DFT results

Crystal & Symmetry & Functional & Result & expt. \\
\hline
orthorhombic GdScS3 & Pnma & HSE06 hybrid DFT & calculated least direct gap 2.90 eV & band gap = 2.1 eV (optical band gap) \\
GeI2 & P63/mmc & HSE06 hybrid DFT & calculated least direct gap 2.81 eV & GeI2 (P-3m1): band gap = 2.59 eV (optical measurement) \\
tetragonal Ti2SiO5 & I4_1/amd & HSE06 hybrid DFT & calculated least direct gap 2.37 eV & - \\
rhombohedral Bi6UO12 & R-3 & HSE06 hybrid DFT & calculated least direct gap 3.33 eV; calculated band gap with spin-orbit coupling 3.02 eV & - \\
tetragonal LaCrO4 & I4_1/amd & r2SCAN+U & calculated least direct gap 0.50 eV & - \\
tetragonal Al2BiP & I-42d & HSE06+D3 & calculated least direct gap 1.41 eV; calculated band gap with spin-orbit coupling 1.12 eV; density 4.99 g/cm³; energy above competing phases 83 meV/atom & - \\
ZnSi7As2 & I-4m2 & HSE06 hybrid DFT & calculated least direct gap 0.73 eV; calculated band gap with spin-orbit coupling 0.70 eV & - \\
monoclinic BiAsO3 & P2_1/c & HSE06+D3 & calculated least direct gap 4.10 eV; density 7.54 g/cm³ & - \\